[r²SCAN] Sn₄C₉Si₃ [P3m1, #156]: formation energy = 0.93 eV atom⁻¹
[LDA] Zr₄Bi₅P₃ [Pm, #6]: V/N = 23.3 Å3/atom
[r2SCAN+rVV10] Pt6GaPb [P4/mmm] (remark: doubtful: it includes the strain energy of another functional's geometry): formation energy = -0.32 eV atom⁻¹
[LDA] CdTe [P6₃/mmc, #194]: polycrystalline transverse sound velocity = 1.429 km s⁻¹, Debye temperature ΘD from the average sound velocity = 160.9 K; vs expt.: CdTe (sphalerite, F-43m): Debye temperature = 163 K (0 K); CdTe (zincblende, F-43m): transverse speed of sound = 1.7 km/s (300 K)
[vdW-DF-C09] Fe5Co4Pd [P4/mmm], +2% biaxial strain in the (001) plane: largest atomic spin magnetic moment = 2.944 μ_B
[vdW-DF-C09] Ga₂Te₃ [R3̄m, #166]: calculated band-gap energy = 0.00 eV; vs expt.: Ga2Te3 (sphalerite type, F-43m): band gap = 1.1 eV
[MS2] B2 PtMn [Pm3̄m, #221], P = 10 GPa: net magnetic moment μ = 2.24 μB/atom
[HSE06@PBE] corundum-type Mg₄Ta₂O₉ [P3̄c1, #165], +1.5% isotropic strain within the (112̄0) plane: calculated band-gap energy = 6.18 eV
[MACE-MPA-0 (machine-learned potential)] Ge₁₃Si₃ [P3m1, #156]: V/N = 22.9 Å3/atom
[PBEsol] AgCrS2 [R3m], -1% biaxial strain in the (0001) plane: net magnetic moment μ = 0.75 μB/atom
[GFN1-xTB (tight binding)] wurtzite SiC, wurtzite input cell: Debye temperature ΘD from the average sound velocity = 987.4 K; vs expt.: SiC (phase not stated): Debye temperature = 1200 K (298 K)
[PET-OMat-S (machine-learned potential)] Ti2TaCu6Pt3 [Pmm2]: lowest zone-center optical phonon frequency (negative if imaginary) = 46.80 cm-1
[r²SCAN] RuCuAl₄ [P4/mmm, #123], -1% isotropic strain within the (001) plane: (001) out-of-plane strain = 0.466 %
[PET-MAD-S 1.6 (machine-learned potential)] GaAlPSb [P3m1, #156], lattice fixed to that of GaAlAsSb: GH = 32.70 GPa, E_VRH = 79.60 GPa, c11 = 88.61 GPa, c12 = 26.88 GPa, c13 = 18.54 GPa, c33 = 118.9 GPa
[EAM (force field)] Au2Pb [Fd-3m], -0.8% biaxial strain in the (001) plane (remark: without LO-TO splitting): ω_max(Γ) = 130 cm-1
[LDA] CoAl3 [Pm-3m]: density of electronic states g(E) within roughly 0.2 eV on either side of the Fermi level = 0.379 states/eV per atom, average Fermi velocity = 5.530 10⁵ m/s
[PBE] Sb2Ga3As5 [Cm] (remark: doubtful: the cells may differ in a second way, such as a distortion that only some of them made, so their differences needn't come from the stated change): average Sb-site bond length (4 nearest neighbors) = 2.903 Å
[PBE+U] Mn₂Bi₃Sb₃O₁₄ [R3̄m, #166]: formation energy = -1.91 eV atom⁻¹
[PBE] Ge₅SnN₈ [Pm, #6], -0.5% isotropic strain within the (100) plane: a = 8.208 Å, cell length b = 3.154 Å, unit-cell parameter c = 8.242 Å, D_calc = 5.284 g/cm³, average nearest-neighbour interatomic distance = 1.864 Å, shortest Sn–neighbor distance in the first coordination shell = 1.977 Å
[PBEsol] CSi₅ [P6̄m2, #187], +1% (0001) biaxial strain, out-of-plane dimension fixed: density of electronic states g(E) within roughly 0.4 eV on either side of the Fermi level = 0.148 states/eV per atom, E_strained − E_unstrained = 2.254 meV/atom, mean in-plane stress σ∥ (positive = tensile) = 2.191 GPa
[HSE06@PBE] Tl2SiF6 [Fm-3m], -2% biaxial strain in the (111) plane: calculated minimum direct band gap = 5.999 eV
[PBE] ScAl₂BN₄ [P3m1, #156], lattice fixed to that of GaAl₂BN₄: electron effective mass = 0.76 m_e
[PBE] SnBiSbTe₄, nanosheet, both in-plane lattice constants changed by +1.5%: E_strained − E_unstrained = 2.948 meV/atom, average in-plane stress (tensile positive) = 1.326 N/m
[PW91] Cu2TlSe2 [I4/mmm]: density of electronic states g(E) within roughly 0.2 eV on either side of the Fermi level = 0.456 states/eV per atom
[PBE] Zr₂GeSiO₈ [I4̄, #82], ε = +1.6% along [100], all other strain components zero: E_strained − E_unstrained = 2.868 meV/atom, stress along the uniaxial loading direction (positive for tension) = 5.975 GPa
[r²SCAN] zinc blende GaBi (remark: without LO-TO splitting): ω_max(Γ) = 182 cm-1
[PBEsol] RuPtCu2Al8 [C222], -0.75% biaxial strain in the (001) plane: V/N = 15.0 Å3/atom
[PBE+U] SrMnGa4O8 [Imm2]: V/N = 13.4 Å3/atom
[PBE] Au₂Cu [P3̄m1, #164], +1.5% isotropic strain within the (0001) plane: V/N = 16.4 Å3/atom
[Stillinger-Weber (force field)] zinc blende ZnSe, +1% isotropic strain within the (111) plane: V/N = 23.0 Å3/atom; vs expt.: unstrained ZnSe (F-43m): volume = 22.55 Å³/atom (diffraction)
[PET-MAD-S 1.6 (machine-learned potential)] TaRu2N3 [P-3m1], at 9 GPa: V/N = 9.6 Å3/atom
[LDA] SnSbF [P6̄m2, #187], P = 4 GPa: calculated band-gap energy = 0.00 eV